DFT results

| Formula | Space group | System | Method | Remark | Result | experiment |
|---|---|---|---|---|---|---|
| Be4MgTe5 | I-4m2 | - | DFT-HSE06 | - | calculated smallest direct gap 2.793 eV; hole mass (harmonic mean over directions) 0.377 m_e; median energy of the optical transitions 5.969 eV | - |
| ordered In0.5Al0.5P | #156 | - | DFT-PBEsol | - | calculated smallest direct gap 1.343 eV | In0.5Al0.5P (alloy, F-43m): smallest direct gap = 2.61 eV (film, 6e+17 carriers per cm³, p-type cladding layer in laser structure, photoreflectance) |
| α-PbO2-type tin dioxide | #60 | +1.2% [001] uniaxial strain | LAK | - | calculated smallest direct gap 2.391 eV | SnO2 (Pbcn): band gap = 3.74 eV (film, optical transmission) |
| ordered MoOI0.5Cl3.5 | #1 | - | GLLB-SC | - | calculated smallest direct gap 1.195 eV | - |
| Cs2 O2 Pb1 | #2 | - | DFT-r2SCAN | - | calculated smallest direct gap 2.131 eV | - |
| ordered SrHf0.5Zr0.5F6 | #21 | constrained to the Ba2HfZrF12 lattice | PBE0-1/3 | - | calculated smallest direct gap 10.47 eV | - |
| Au2 Cd1 S2 Se2 Si1 | #5 | - | mBJ | - | calculated smallest direct gap 1.434 eV | - |
| Li3N (lithium nitride) | #191 | (0001)-plane biaxial strain: +2% | DFT-HSE06 | - | calculated smallest direct gap 2.173 eV | - |
| ordered InTe0.5Se0.5 | - | two-dimensional (2D) nanosheet | HSEsol | - | calculated smallest direct gap 1.887 eV | - |
| C4H6N2S2Pb | #59 | - | MGGAC | - | calculated smallest direct gap 3.924 eV | - |
| NbSe2Cl2 | - | sheet, +2% uniaxial strain in its plane, at right angles to a shortest lattice vector | HSE12 | - | calculated smallest direct gap 2.403 eV; hole mass (harmonic mean over directions) 9.166 m_e | - |
| C2 Hf1 Si1 | #26 | - | DFT-HSE06 | - | calculated smallest direct gap 1.153 eV | - |
| ordered GaTa0.25Nb0.75O4 | #5 | -2.4% [001] uniaxial strain | evGW0@r2SCAN | - | calculated smallest direct gap 5.263 eV | - |
| In2Ga2PSb3 | P-4m2 | on the lattice of In2Al2PSb3 | DFT-HSE06 | - | calculated smallest direct gap 0.367 eV | - |
| IrAsS | Pmn21 | - | DFT-HSE06 | - | calculated smallest direct gap 2.328 eV; median energy of the optical transitions 5.089 eV | - |
| C1 Si4 | #44 | ε_biax = +4.5% in the (001) plane, all other strains zero | GFN1-xTB (tight binding) | doubtful: the gap is so narrow that the bands may be crossed or inverted | calculated smallest direct gap 0.100 eV | - |
| Al2 As3 Ga4 Sb3 | #156 | (0001)-plane biaxial strain: +3% | N12-SX | - | calculated smallest direct gap 0.267 eV | - |
| In2 O1 S5 Si2 | #8 | - | DFT-HSE06 | - | calculated smallest direct gap 2.184 eV | - |
| Cs2 I6 Li1 Y1 | #225 | - | WC | - | calculated smallest direct gap 2.938 eV | - |
| Mg2 Pb1 Se1 Te2 | #8 | - | DFT-HSE06 | - | calculated smallest direct gap 2.531 eV | - |
| S2 Se2 Sn1 Zr1 | #81 | (110)-plane biaxial strain: +1.6% | HSE06@PBE | - | calculated smallest direct gap 2.046 eV | - |
| MgGeP2 (magnesium germanium phosphide) | #122 | 1.5 GPa | DFT-HSE06 | - | calculated smallest direct gap 2.067 eV | MgGeP2 (sphalerite, F-43m) at ambient pressure: band gap = 2.0 eV |
| RbTlCu2H4 | F-43m | - | DFT-HSE06 | - | calculated smallest direct gap 2.383 eV | - |
| CaK2Se2 | P-3m1 | - | vdW-DF3-opt1 | - | calculated smallest direct gap 2.093 eV | - |